CoMn2CrTa2 in C2/m | vdW-DF2 | volume per atom: 13.9 Å^3/atom
indium bismuthide in P63mc | PBEsol+D3(BJ) | volume per atom: 36.3 Å^3/atom; vs measured: InBi (P4/nmm): volume 29.88 Å³/atom (diffraction)
chalcopyrite CuBS2 | evGW0@r2SCAN | theoretical lowest direct bandgap: 2.503 eV; vs measured: band gap 3.61 eV (powder, UV-Vis diffuse reflectance)
C4Nb7Mo in P3m1 | GGA-PBEsol | E_form: -0.51 eV/atom
Cd5ZnTe2S2Se2 in Cm | HSE | theoretical E_g: 1.26 eV
NiLi5 in P-62m | GGA-PBEsol | volume per atom: 15.1 Å^3/atom
InPd3 in Pm-3m | MACE-MPA-0 (machine-learned potential) | lowest optical phonon frequency at Γ (imaginary shown as negative): 101.1 cm^-1
AuPdSrSi2 in I-4m2, uniaxial [110] strain of -2.4% | rev-vdW-DF2 | theoretical E_g: 0.00 eV
RuSrBa2S6 in I4/m | SevenNet-l3i5 (machine-learned potential) | volume per atom: 25.2 Å^3/atom
VMo2HfC4 in P4/mmm | r2SCAN+SOC | volume per atom: 10.5 Å^3/atom
Zn4In3MgCa2 in C222 | HSE | volume per atom: 22.9 Å^3/atom
Ti6Al3C2N in Cm | AM05 | volume per atom: 13.4 Å^3/atom